Computed values

When CdCu2SeSnTe3 (Cm, monoclinic) is calculated with vdW-DF-cx, the volume is 28.6 Å³ per atom.

We ran PET-OMat-S (machine-learned potential) on PdRuGe (P63/mmc) and found that its volume is 14.7 Å³ per atom.

We ran HSE06 on PTeY2 (R-3m, rhombohedral) and found that its volume is 25.6 Å³ per atom.

We ran WC on Y3InO (Pm-3m) and found that its volume is 21.2 Å³ per atom.

When Ba2ZrTiS6 (Fm-3m) is calculated with r2SCAN+rVV10, the volume is 23.6 Å³ per atom.

In the lab, CsNdO2 (P63/mmc) shows a volume of 20.03 Å³/atom (diffraction). When CsNdO2 (R-3m, rhombohedral) is calculated with SevenNet-l3i5 (machine-learned potential), the volume is 20.7 Å³ per atom.

When Mg4RhAg (P4/mmm) is calculated with HSE06, the volume is 18.1 Å³ per atom.

We ran r2SCAN on LaMg2NbO6 (I4/m, tetragonal) and found that its volume is 13.8 Å³ per atom.